{"formula": "MgZn₂O₃", "sg": "P3m1", "case": "P3m1-ordered, unlike-pair fraction 17%", "xc": "HSE06@PBE", "calculated E_gap [eV]": 2.87, "measured": "MgZn2O3 (alloy, P63mc): band gap = 3.99 eV (film, optical transmission)"}
{"formula": "rock-salt InN", "sg": "Fm-3m", "case": "on the lattice of ZrN", "xc": "PET-MAD-S 1.6 (machine-learned potential)", "isotropic aggregate VP [km/s]": 6.545, "transverse elastic wave velocity in the polycrystal [km/s]": 3.678, "Debye temperature derived from elastic moduli [K]": 529.8, "measured": "unstrained InN (P63mc): Debye temperature = 660 K (calorimetric, fit over narrow temperature range, heat capacity Debye fit)"}
{"formula": "wurtzite AlN", "case": "+3.6% uniaxial deformation along [112̄0], cell otherwise fixed", "xc": "PBE", "energy relative to the unstrained structure [meV/atom]": 15.04, "uniaxial stress σ (positive in tension) [GPa]": 12.39}
{"formula": "TiGeC₂", "sg": "P6₃mc", "xc": "PET-OMat-S (machine-learned potential)", "remark": "without LO-TO splitting", "highest Γ-point phonon frequency [1/cm]": 723}
{"formula": "LiHTa2O6", "sg": "R3", "xc": "PBEsol", "calculated E_gap [eV]": 3.47}
{"formula": "Li₂SnF₆", "sg": "P3̄1m", "xc": "r2SCAN", "ΔEf [eV atom⁻¹]": -2.99}
{"formula": "ordered Sn₀.₁₂₅Ge₀.₇₅Si₀.₁₂₅", "sg": "P3m1", "xc": "r²SCAN+rVV10", "calculated E_gap [eV]": 0.00}
{"formula": "CdSnSTe", "sg": "P4/mmm", "xc": "PET-OMat-S (machine-learned potential)", "ΔEf [eV atom⁻¹]": -0.28}
{"formula": "ordered Cd₀.₈Hg₀.₂Te", "sg": "P3m1", "xc": "Stillinger-Weber (force field)", "bulk modulus [GPa]": 43}
{"formula": "Na₂Pt", "sg": "P6₃/mmc", "case": "(101̄0) in-plane biaxial strain of +0.5%", "xc": "HSE06", "remark": "doubtful: the step to a band edge, which was taken from another method's bands, may not hold here", "calculated E_gap [eV]": 0.00}
{"formula": "marcasite FeS₂", "case": "(001) in-plane biaxial strain of -2%", "xc": "PBE", "remark": "without LO-TO splitting", "highest Γ-point phonon frequency [1/cm]": 480, "measured": "unstrained FeS2 (Pnnm): highest zone-centre phonon = 455 cm⁻¹ (Raman scattering)"}
{"formula": "TiTa₂W₂Cr", "sg": "C2/m", "xc": "PBE", "atomic volume [Å³ per atom]": 16.4}
{"formula": "NbMo", "sg": "Cmmm", "case": "-3% biaxial strain in the (001) plane, other dimensions held", "xc": "LDA", "remark": "doubtful: differences from other cells or methods may come from unequal k-meshes, smearings or other settings; without LO-TO splitting", "highest Γ-point phonon frequency [1/cm]": 286}
{"formula": "PbRuO₃", "sg": "Pm3̄m", "xc": "PBE", "unit cell dimension a [Å]": 3.984, "ρ_calc [g/cc]": 9.356, "nearest-neighbor distance averaged over all atoms [Å]": 2.157, "minimum first-shell coordination distance d_min of Ru [Å]": 1.992, "distance from ruthenium to the furthest atom in its first coordination sphere [Å]": 1.992}
{"formula": "TiVO₄", "sg": "Cmmm", "xc": "PBEsol", "atomic volume [Å³ per atom]": 10.0}
{"formula": "HgCdSeTe", "sg": "R3m", "xc": "Stillinger-Weber (force field)", "atomic volume [Å³ per atom]": 30.7}
{"formula": "PtFe", "sg": "C2/m", "xc": "EAM (force field)", "atomic volume [Å³ per atom]": 12.7, "measured": "PtFe (P4/mmm): volume = 13.80 Å³/atom (diffraction)"}
{"formula": "Mn₂FePt₉", "sg": "P4/mmm", "xc": "r²SCAN+rVV10", "remark": "doubtful: it includes the strain energy of another functional's geometry", "ΔEf [eV atom⁻¹]": -0.45}
{"formula": "PbPd3Se4", "sg": "Pmmm", "xc": "PBE", "calculated E_gap [eV]": 0.00}
{"formula": "rhombohedral GeSe", "xc": "HSE06", "calculated direct gap Eg,dir [eV]": 0.691, "measured": "GeSe (Pnma): smallest direct gap = 1.15 eV (single crystal, room-temperature absorption)"}
{"formula": "Sc₂PI₃", "sg": "P4/mmm", "xc": "PBE", "density of states N(E) averaged over approximately EF ± 0.2 eV [states/eV per atom]": 0.456, "Voigt–Reuss–Hill shear modulus [GPa]": 26.98, "modulus of elasticity (Hill average) [GPa]": 67.50, "elastic tensor component C11 [GPa]": 98.53, "elastic tensor component C12 [GPa]": 23.93, "elastic tensor component C13 [GPa]": 9.33}
{"formula": "ZrPtS₂Se₂", "case": "nanosheet, isotropic in-plane strain of +1.5%", "xc": "PBEsol", "remark": "doubtful", "conduction band minimum below the vacuum level [eV]": 4.83}
{"formula": "GaAlSe3", "sg": "R-3", "xc": "MACE-MPA-0 (machine-learned potential)", "ΔEf [eV atom⁻¹]": -0.58}
{"formula": "In₃P₂As", "sg": "P3m1", "xc": "LDA", "atomic volume [Å³ per atom]": 25.7}